cinnabar HgTe in P3121, at 4 GPa by MACE-MPA-0 (machine-learned potential) (remark: without LO-TO splitting) => highest zone-center phonon 163 cm⁻¹; vs experimental value: HgTe (zinc blende, F-43m): highest zone-centre phonon 116 cm⁻¹ (film, 1.5 K, resonant Raman scattering)